[r²SCAN] Sn₂GeO₆ (No. 136): calculated band-gap energy = 1.82 eV
[an optimally tuned hybrid with spin-orbit coupling] ordered Cs₀.₅K₀.₅AuS₂ (No. 128): calculated band-gap energy = 2.44 eV
[HSE] In(OH)₂F·H₂O (No. 4): calculated band-gap energy = 5.26 eV
[HSE] Rb₂NaAu₃Bi₂ (No. 11): calculated band-gap energy = 1.00 eV
[GGA-PBE] Dion–Jacobson layered perovskite CsBa₂Nb₃O₁₀: calculated band-gap energy = 1.56 eV; vs observed: optical gap = 3.25 eV (with about 10% of Ba₃Nb₅O₁₅ in the sample, at an unstated temperature, by diffuse reflectance, on a powder)
[HSE] Sr₂MgO₂Cl₂ (No. 139): calculated band-gap energy = 5.27 eV
[HSEsol] SrCaP2Se6 (P21): calculated band-gap energy = 3.18 eV
[HSE] lithium pertechnetate (No. 227): calculated band-gap energy = 4.67 eV
[HSE] UHfN₂ (No. 166): calculated band-gap energy = 0.00 eV
[r2SCAN+rVV10] trigonal dilithium hexafluorozirconate: calculated band-gap energy = 7.49 eV
[r²SCAN] Li₄MgF₆ (No. 5): calculated band-gap energy = 9.24 eV
[HSE] lithium metaniobate (No. 63): calculated band-gap energy = 3.23 eV; vs observed: LiNbO3 (trigonal, R3c): band gap = 4.0 eV
[HSE] PtGaI₇ (No. 8): calculated band-gap energy = 0.45 eV
[HSE] Tl₅AuI₄ (No. 83): calculated band-gap energy = 1.19 eV
[HSE] Li3NbO4 (I-42m): calculated band-gap energy = 6.98 eV
[GGA-PBE] caustic soda (No. 70): calculated band-gap energy = 2.86 eV